Calculated properties

Task: estimate the mBJ result for K2PbSnF6 (P4/mmm).
Answer: computed E_g 3.2 eV

Q: What does LDA give for CdSSe3Zn3 (R3m) (-1% uniaxial strain along [1-100])?
A: The computed E_g is 1.1 eV.

Q: What does PBE give for t-zirconia?
A: The computed E_g is 4.0 eV.
As measured, ZrO2 (P42/nmc) has a band gap of 5.8 eV (tetragonal).

Task: estimate the PBE result for MgCdZn2O4 (magnesium cadmium zinc oxide) (Cm).
Answer: computed E_g 0.8 eV

Task: estimate the PBE0@PBE result for SnGeO2 (Cm).
Answer: computed E_g 3.0 eV

Task: estimate the PBE result for RuO2 (P42/mnm) (+2% biaxial strain in the (001) plane, other dimensions held).
Answer: computed E_g 0.0 eV
Experimentally, unstrained RuO2 (P42/mnm) has a band gap of 0 eV (a metal, no gap).

Task: estimate the WC result for thallium bismuth selenide (R-3m).
Answer: computed E_g 0.0 eV

Q: What does PBEsol give for Ti2NiSi (titanium nickel silicide) (I-4m2) (on the lattice of Mn2NiSi)?
A: The computed E_g is 0.0 eV.

Q: What does LAK give for CaRhO3 (Cmcm)?
A: The computed E_g is 0.0 eV.

Task: estimate the HSE06@PBE result for HfSn3Se8 (hafnium tin selenide) (P-3m1) (-2.4% biaxial strain in the (0001) plane) (remark: doubtful: the step to a band edge, which was taken from another method's bands, may not hold here).
Answer: computed E_g 0.6 eV

Q: What does HSE06@PBE give for ordered Ge0.5Si2.5N4 (Pm) (+0.75% biaxial strain in the (001) plane)?
A: The computed E_g is 5.5 eV.

Task: estimate the HSE06@PBE result for GeN4Si2 (P21/m).
Answer: computed E_g 5.4 eV

Task: estimate the PBE result for Ga5InN6 (gallium indium nitride) (P-3m1).
Answer: computed E_g 0.7 eV

Task: estimate the GW (G0W0 from PBE) result for GaScAl2O6 (gallium scandium aluminum oxide) (R3) (-2.25% biaxial strain in the (0001) plane).
Answer: computed E_g 7.3 eV

Q: What does WC give for BaPbSn2O6 (Imm2)?
A: The computed E_g is 1.3 eV.

Q: What does HSE06 give for ScGaO3 (scandium gallium oxide) (R32) (R32 order with 12% unlike pairs)?
A: The computed E_g is 5.6 eV.

Task: estimate the HSE06 result for ScGaN2 (P3m1) (on the lattice of AlGaN2).
Answer: computed E_g 4.4 eV

Q: What does LDA give for alpha-germanium selenide (Pnma)?
A: The computed E_g is 0.2 eV.
In experiments on it, the band gap is 1.2 eV (optical).

Q: What does WC give for MnRhPdSn (F-43m) (at 15 GPa)?
A: The computed E_g is 0.0 eV.

Task: estimate the HSE06 result for 2H-WSe2 (P63/mmc).
Answer: computed E_g 1.4 eV
Measurements on WSe2 (P63/mmc) find a band gap of 1.16 eV (single crystal, indirect, photocurrent spectroscopy).

Q: What does HSE06 give for ordered Si0.5Ge0.25Sn0.25 (P-4m2)?
A: The computed E_g is 0.7 eV.

Task: estimate the AM05 result for C3GeO8 (C2).
Answer: computed E_g 3.9 eV

Task: estimate the PBE result for B2NP (R3m).
Answer: computed E_g 0.3 eV

Q: What does HSE06 give for a sheet of InGaTe2?
A: The computed E_g is 2.1 eV.